Q: What does r2SCAN meta-GGA give for RhTiY (space group P4/nmm, no. 129)?
A: The theoretical band gap is 0.00 eV.

Task: estimate the drift-diffusion with capture rates from HSE06-corrected PBE levels and PBE couplings result for Te–Sn in 2.7 µm of silicon, doped to 2e14 cm⁻³.
Answer: log10 of the dark current -19.1 A/cm²

Q: What does RPBE give for a (0 0 1)-oriented surface of Ag11Sb (space group C2/m, no. 12)?
A: The adsorption energy of S by RPBE is 0.45 eV.

Q: What does our DFT code (PBEsol) give for AlN: AlN with 1 Sc and 2 H added, and 1 Al removed, in charge state +2, structure 0d644b?
A: The energy from the start is -0.37 eV.

Task: estimate the r2SCAN meta-GGA result for MgIrSb (space group F-43m).
Answer: net magnetic moment 0.00 μB/atom

Q: What does r2SCAN meta-GGA give for UCdPb2O6 (space group P2_1/c, no. 14)?
A: The density is 9.28 g/cm³, the energy above competing phases is 20 meV/atom and the cohesive energy is 5.01 eV/atom.

Q: What does VASP (PBEsol) give for WSe2 containing 10^20.6 Ta atoms/cm³, grown at 950 °C and anion richness 0.8 (0 = anion-poor, 1 = anion-rich) (remark: in holes, at the solubility limit)?
A: The log10 of the doping limit per cm³ is 20.98.

Task: estimate the r2SCAN meta-GGA result for Li2NiO3 (space group C2/m).
Answer: net magnetic moment 0.00 μB/atom

Task: estimate the r2SCAN+rVV10 result for ZnSe (space group P4/nmm).
Answer: volume 22.3 Å³/atom
As measured, ZnSe (F-43m) has a volume of 22.76 Å³/atom (diffraction).

Task: estimate the the study of doping limits (r2SCAN, against HSE06's band edges) result for CaLiSb (space group Pnma, no. 62).
Answer: n-type doping limit below the conduction-band bottom -0.38 eV and p-type doping limit above the valence-band top -1.15 eV

Task: estimate the HSE06 hybrid DFT result for RaSeS (space group C2/m, no. 12).
Answer: theoretical least direct gap 2.03 eV

Q: What does DFT (PBE) give for Cu2La4S3 (space group P-3m1, no. 164)?
A: The theoretical band gap is 0.00 eV.

Task: estimate the r2SCAN+rVV10 result for Bi2YO4Br (space group P4/mmm, no. 123).
Answer: volume 17.1 Å³/atom
When it is measured, the volume is 17.10 Å³/atom (diffraction).

Q: What does DFT (PBE) give for a (10-11)-oriented surface of RhLi (space group P-6m2, no. 187)?
A: The surface energy is 1.44 J/m2.

Q: What does HSE06 hybrid DFT give for OsLi2O5 (space group R32, no. 155)?
A: The theoretical least direct gap is 3.29 eV.

Q: What does DD-r2SCANH with spin-orbit coupling give for strontium orthoborate (Sr3(BO3)2) (space group R-3c, no. 167)?
A: The theoretical band gap is 8.15 eV.